Calculated properties

When a CdZnSeTe(010) slab in Cc (slab thickness = 8.6 Å) is calculated with DFT-r2SCAN, the ionization potential is 5.72 eV.
We ran DFT-HSE06 on neutral interstitial C (C<sub>i</sub>) in RuIrO<sub>4</sub> in Cmmm (24-atom host supercell) and found that its average DOS within approximately ±0.4 eV of the Fermi level is 0.259 states/eV per atom.
When Ni<sub>3</sub>CN in Cmcm is calculated with BEEF-vdW, the average DOS within approximately ±0.4 eV of the Fermi level is 0.620 states/eV per atom.
When K<sub>2</sub>CoF<sub>2</sub>Br<sub>2</sub> in C2/m is calculated with CHGNet 0.3.0 (machine-learned potential), the polycrystalline shear modulus in the Voigt-Reuss-Hill approximation is 7.42 GPa, the polycrystalline Young's modulus (Hill) is 20.08 GPa and the Hill-averaged Poisson ratio is 0.353.
We ran DFT-PBEsol on Se incorporated on the P sublattice (SeP) (site 1 of 3) in Y<sub>2</sub>Co<sub>12</sub>P<sub>7</sub> in P-6 (substituted fraction x = 1/14) and found that its ΔE<sub>sub</sub> is 1.59 eV.
When a ScAu<sub>5</sub>(010) slab in C2/m (slab thickness = 8.1 Å) is calculated with DFT-r2SCAN (remark: doubtful: it includes the strain energy of another functional's geometry), the γ<sub>surf</sub> is 1.19 J m⁻².
When a neutral Te vacancy (next to 2 In) in In2Ga2STe5 in Cm (30-atom cell) is calculated with DFT-PBEsol, the average DOS within approximately ±0.4 eV of the Fermi level is 0.134 states/eV per atom.
When a Rb<sub>2</sub>Au<sub>2</sub>SeTe(010) slab in Amm2 (slab thickness = 3.5 Å) is calculated with DFT-HSE06 (remark: doubtful: the cells may differ in a second way, such as a distortion that only some of them made, so their differences needn't come from the stated change), the computed E<sub>gap</sub> is 2.20 eV.
When ZrTi<sub>5</sub>Sn<sub>2</sub> in Pmm2 is calculated with vdW-DF-cx (remark: doubtful: it includes the strain energy of another functional's geometry), the E<sub>form</sub> is -0.30 eV atom⁻¹.
We ran optB86b-vdW on NpAl<sub>2</sub> in Fd-3m and found that its average DOS within approximately ±0.4 eV of the Fermi level is 1.922 states/eV per atom, its spin polarisation in the vicinity of the Fermi level is 68.40 % and its largest single-site spin moment (m<sub>max</sub>) is 3.805 μB. Measurements on it find an ordered moment of 1.5 μB (polycrystal, for Np, neutron diffraction).
When W incorporated on the Cr sublattice (WCr) in CrPt<sub>2</sub>Ni in P4/mmm (25% W substitution) is calculated with HISS, the average DOS within approximately ±0.4 eV of the Fermi level is 0.274 states/eV per atom, the spin polarisation in the vicinity of the Fermi level is 30.75 %, the net spin magnetization integrated over the cell is 15.42 μB and the largest single-site spin moment (m<sub>max</sub>) is 3.930 μB.
We ran MACE-MPA-0 (machine-learned potential) on TiV<sub>3</sub>B<sub>4</sub> in Cm and found that its bulk modulus K is 285 GPa.